First-principles data

SG4 run on CaCdGe [P4/nmm] finished: cell volume per atom = 23.1 A^3/atom
PBEsol run on beta-PbO2 [P42/mnm] finished: cell volume per atom = 14.2 A^3/atom [observed: volume = 13.88 Å³/atom (diffraction)]
PET-OMAD-S (machine-learned potential) run on CdSn3Se4 [R-3m, No. 166] finished: cell volume per atom = 25.3 A^3/atom
r2SCAN+rVV10 run on CrMnSe4 [P2/m, No. 10] finished: cell volume per atom = 20.5 A^3/atom